BaMgAl (I4/mmm, #139), uniaxial strain ∥ [110]: -1%
functional: PBEsol
remark: without LO-TO splitting
highest phonon wavenumber at q = 0 (without LO–TO splitting): 295 cm-1

Ag4SiGeS6 (Cm)
functional: SCAN
remark: doubtful: it includes the strain energy of another functional's geometry
formation energy per atom: -0.3 eV atom⁻¹

Ga5AlP2As4 (R3, #146)
functional: GAM
elastic stiffness c13: 21.40 GPa
elastic stiffness c33: 144.1 GPa
elastic stiffness c44: 37.07 GPa
νH: 0.209
Vickers hardness predicted by an empirical model: 6.699 GPa
longitudinal wave velocity of the polycrystalline aggregate: 5.245 km/s

PbO (Imm2, #44), (001) biaxial strain, ε = +0.8%
functional: MACE-MPA-0 (machine-learned potential)
average volume per atom: 23 Å³/atom
measured: unstrained PbO (P4/nmm): volume 19.88 Å³/atom (300 K, diffraction)

SrPdCu2 (R-3m, #166)
functional: WC
mean magnitude of the group velocity on the Fermi surface: 6.433 10⁵ m/s

ZrPbO4 (I4_1/a, #88)
functional: r2SCAN
formation energy per atom: -2.3 eV atom⁻¹

InGa6P5As2 (R3m, #160), uniaxial strain ∥ [11-20]: -2.25%
functional: HSE06
remark: without LO-TO splitting
highest phonon wavenumber at q = 0 (without LO–TO splitting): 389 cm-1

Cu4Zn2Si2Se7S (Pm, #6)
functional: HSE06
calculated band gap: 1.8 eV